DFT results

formula	symmetry	theory	result	experimental value
L12-ordered CrPt₃	-	rev-vdW-DF2	E_form -0.24 eV atom⁻¹	-
tetragonal CoF₂	#136	vdW-DF2	mean atomic volume 12.5 Å³ per atom	volume 11.69 Å³/atom (diffraction)
orthorhombic Ba₂YGaTe₅	#36	PBE	E_form -1.32 eV atom⁻¹	-
Y5Pb3	P63/mcm	PBEsol	mean atomic volume 28.4 Å³ per atom	-